P2Te3 (space group R-3m) was studied in r2SCAN+D4, where its crystal elongation from the Wulff construction equals 1, its equilibrium morphology flatness equals 1.23, its Wulff-averaged surface energy equals 0.15 J m⁻² and its E_f of a 5 nm nanoparticle equals 0.229 eV per atom.
Within r²SCAN, CaLa2CoO6 (space group R-3) is found to have a crystal elongation from the Wulff construction of 1, an equilibrium morphology flatness of 1.046, a surface area fraction of the dominant form on the equilibrium crystal shape of 47 %, a Wulff-averaged surface energy of 0.90 J m⁻², an E_f of a 5 nm nanoparticle of -2.756 eV per atom and a sphericity Ψ of the equilibrium particle shape of 0.92.
Mn6Co5In (space group Cmmm) was studied in r²SCAN, where its density ρ equals 7.93 g/cm3, its energy relative to competing phases equals 59 meV atom⁻¹, its cohesive energy per atom equals 3.91 eV per atom and its density of states at the Fermi energy equals 0.29 per eV per atom.
Rh17S15 (space group Pm-3m) was studied in r2SCAN, with the LDA for the positron, where its bulk positron lifetime equals 148 ps.
Within r²SCAN, Pt3Cu3Al2 (space group Pmmm) is found to have a density ρ of 12.84 g/cm3, an energy relative to competing phases of 35 meV atom⁻¹, a cohesive energy per atom of 5.11 eV per atom and a density of states at the Fermi energy of 0.22 per eV per atom.
La3AlSe6 (space group Cmc2_1) was studied in r²SCAN, where its net magnetic moment μ equals 0.00 Bohr magnetons per atom.
Within r2SCAN+rVV10, the (210) surface of Ti3Cd3O (space group Fd-3m) is found to have a surface formation energy of 1.32 J m⁻².
The (210) surface of orthorhombic Gd2TiO5 was studied in r2SCAN+U (remark: with the H2O split), where its adsorption energy for H2O bound to a cationic metal or metalloid centre equals -1.41 eV and its H2O adsorption energy minus NH3 adsorption energy on a metal/metalloid cation equals -0.34 eV.
Ag8Cd15PdAl8O32 (space group C2) was studied in r²SCAN, where its density ρ equals 6.17 g/cm3, its energy relative to competing phases equals 121 meV atom⁻¹ and its cohesive energy per atom equals 4.12 eV per atom.
Within r2SCAN+rVV10, a neutral missing Cd atom in HgCdTe2 (space group P-4m2) (cadmium chemical potential at its upper limit) is found to have a ΔEf of 2.09 eV.
Within r2SCAN+rVV10, yttrium orthoborate (space group Pnma) is found to have an atomic volume of 11.9 Å³/atom. Experimentally, YBO3 (Cmcm) has a volume of 10.89 Å³/atom (diffraction).
Within HSE06, AgCu2AsTe4 (space group I-42m) is found to have a theoretical smallest direct gap of 0.30 eV, a theoretical Eg (with SOC) of 0.07 eV, a density ρ of 6.04 g/cm3 and an energy relative to competing phases of -1 meV atom⁻¹.
Within r2SCAN+rVV10, against HSE06's band edges, Co at an interstitial site in 2H-gallium monosulfide is found to have a donor ionisation energy (EC − ED) of 1.33 eV, an acceptor ionization energy of 2.03 eV and an energy separation between the deepest defect level and the nearest band edge of 1.07 eV.
Within RPBE, the (311) surface of AgCr2Te4 (space group Fd-3m) is found to have a H adsorption energy (RPBE) of 0.57 eV, a Cl adsorption energy (RPBE) of -0.54 eV and a RPBE adsorption energy difference E_ads(H) − E_ads(Cl) of 1.11 eV.
The (11-2) surface of MgZnGa (space group C2/m) was studied in r²SCAN, where its surface formation energy equals 0.83 J m⁻².
Within RPBE, YMg8Cu4 (space group I4/mmm) is found to have a H adsorption energy (RPBE) of -0.535 eV, a RPBE-calculated adsorption energy E_ads for CO of -1.39 eV and a RPBE adsorption energy of H relative to that of CO of 0.86 eV.
Within r²SCAN, TmRhZn (space group Pnma) is found to have a density ρ of 10.40 g/cm3, an energy relative to competing phases of -14 meV atom⁻¹ and a density of states at the Fermi energy of 0.43 per eV per atom.
Within r²SCAN, the (111) surface of TiZn2Ge (space group P4/mmm) is found to have a surface formation energy of 1.10 J m⁻².
MnFe14Al (space group Cmmm) was studied in r²SCAN, where its crystal elongation from the Wulff construction equals 1.016, its equilibrium morphology flatness equals 1.02, its Wulff-averaged surface energy equals 2.35 J m⁻², its E_f of a 5 nm nanoparticle equals 0.202 eV per atom and its sphericity Ψ of the equilibrium particle shape equals 0.97.
The (110) surface of Ag2HgSiTe2Se2 (space group C2) was studied in r2SCAN+rVV10, where its surface formation energy equals 0.40 J m⁻².
Within r2SCAN+rVV10, a neutral Al vacancy in Sr3AlSb3 (space group Cmce) (Al-rich) is found to have a ΔEf of 2.15 eV.
filled skutterudite SrRu4Sb12 was studied in r²SCAN, where its E_form equals -0.36 eV per atom.
brannerite-type magnesium metavanadate (space group C2/m) was studied in r²SCAN, where its net magnetic moment μ equals 0.00 Bohr magnetons per atom.
Sr4GeSiS8 (space group Pmc2_1) was studied in HSE06, where its theoretical smallest direct gap equals 3.44 eV.
Within r2SCAN+rVV10, ditungsten nitride (space group I4_1/amd) is found to have a net magnetic moment μ of 0.00 Bohr magnetons per atom.
VO(AsO4) (space group P21/c) was studied in an optimally tuned hybrid (PBE-based, with a spin-orbit correction), where its theoretical energy difference ΔEg between the smallest direct and fundamental band gaps using the optimally tuned (OT) hybrid equals 0.01 eV.
Fe5(PO4)4 (space group P-1) was studied in HSE06, where its maximum magnetic moment on an individual atom equals 3.92 Bohr magnetons, its μ_0M_s equals 0.00 T and its energy advantage of parallel spin alignment over the best alternative arrangement equals -8 meV per magnetic atom.
Within r²SCAN, La4AgTe3 (space group P2/c) is found to have an E_form of -1.41 eV per atom.
Cs10AsNS8Cl4 (space group Imm2) was studied in HSEsol, where its theoretical Eg (with SOC) equals 2.49 eV, its density ρ equals 3.32 g/cm3 and its energy relative to competing phases equals 192 meV atom⁻¹.
Within r²SCAN, LaMg4Al2 (space group Cmmm) is found to have a lowest E_f (antisite pair) of 0.60 eV.
The (110) surface of Mn3Fe13 (space group Amm2) was studied in r²SCAN, where its surface formation energy equals 2.10 J m⁻².
The (101) surface of CrB4 (space group Pnnm) (no spin) was studied in r2SCAN+rVV10, where its WF equals 5.33 eV.